Computed values

| crystal | space group | case | theory | volume per atom [Å^3/atom] | experiment |
|---|---|---|---|---|---|
| InSc2N3 | P-3m1 | - | PET-OMAD-S (machine-learned potential) | 11.6 | - |
| PtYSb | F-43m | - | r²SCAN | 23.8 | volume = 23.05 Å³/atom (diffraction) |
| Ga2Na2OSe3 | C2 | +0.5% uniaxial strain along [010] | r²SCAN | 22.3 | - |
| BeAg2GeSe4 | I-42m | - | r2SCAN+rVV10 | 22.7 | - |
| V2TiC2N | C2 | - | PET-OMAD-S (machine-learned potential) | 9.0 | - |
| beta-Si3N4 | P63/m | - | BEEF-vdW | 10.6 | volume = 10.39 Å³/atom (200 K, diffraction) |
| Sn2Ag | Pnnm | - | AM05 | 24.8 | - |
| beta-cristobalite SiO2 | I-42d | - | GGA-PBEsol | 15.1 | SiO2 (P3221): volume = 12.57 Å³/atom (diffraction) |
| TiHf3N3 | R3m | - | SevenNet-0 (machine-learned potential) | 12.7 | - |
| GaGe2Sb | I-42d | - | r²SCAN | 26.0 | - |
| MoCl6 | P-31m | at 1.5 GPa | PET-OMAD-S+D3(BJ) (machine-learned potential) | 21.1 | - |
| GaB2N2P | I-4m2 | at 3 GPa | PET-OMat-S (machine-learned potential) | 9.6 | - |